Ba3SrN4I2 (space group P1) by rev-vdW-DF2 → density of states within about 0.2 eV of the Fermi level 0.486 states/eV per atom
AgCuIn$_{2}$Se$_{4}$ (space group No. 82) by HSE06 → calculated band gap 0.85 eV; vs measured: AgCuIn2Se4 (alloy, I-42d): band gap 1.09 eV (film, 300 K, optical transmission)
Ca2SnO4 (space group P21/m), at 4 GPa by PBEsol → lowest optical phonon at the zone centre (negative if imaginary) -144.4 cm⁻¹, mean electronic relative permittivity 3.677, long-wavelength refractive index (mean over directions) 1.917
InAlBAs3 (space group Pmn21), on the lattice of InAlBP3 by HSE06 → calculated band gap 0.77 eV
LiSrP (space group P-6m2) by r2SCAN → volume 22.5 Å³/atom
Ta$_{3}$TiW$_{4}$ (space group No. 65) by OFR2 → density of states within about 0.2 eV of the Fermi level 1.040 states/eV per atom
L12 VRh$_{3}$, ε_[111] = -1.5%, uniaxial by HSE12 → density of states within about 0.2 eV of the Fermi level 0.338 states/eV per atom, mean Fermi velocity 7.032 10⁵ m/s, energy relative to the unstrained cell 5.276 meV/atom, uniaxial stress, positive in tension -8.648 GPa
ScMo2B4 (space group Immm) by HSE06 → formation energy -0.73 eV/atom
Ca6S5Se (space group C2/m), at 2 GPa by PBEsol → lowest optical phonon at the zone centre (negative if imaginary) 129.5 cm⁻¹, mean electronic relative permittivity 5.409, long-wavelength refractive index (mean over directions) 2.326
SrPb2Bi (space group P4/mmm) by sX-LDA (remark: doubtful) → density of states within about 0.2 eV of the Fermi level 0.520 states/eV per atom
MnInSn (space group I4mm) by LDA → net magnetic moment 1.08 μB/atom
Ba$_{3}$Pt$_{2}$AuAs$_{3}$ (space group No. 155) by PBEsol → formation energy -0.98 eV/atom
ScSb3Se4Te2 (space group Pm) by rVV10 (remark: without LO-TO splitting) → highest zone-center phonon frequency 220 cm-1
BiTeF (space group No. 156), ε_[11$\bar{2}$0] = +0.8%, uniaxial by LDA (remark: doubtful: it relaxed to a cell whose proportions differ from the given one's by over 8%) → energy relative to the unstrained cell 0.288 meV/atom, uniaxial stress, positive in tension 0.497 GPa
Pb$_{3}$SnS$_{2}$Se$_{2}$ (space group No. 65), under 6 GPa pressure by PET-MAD-S 1.6 (machine-learned potential) → volume 25.2 Å³/atom
CaSn$_{2}$S$_{3}$ (space group No. 139) by LDA (VWN) → calculated band gap 0.23 eV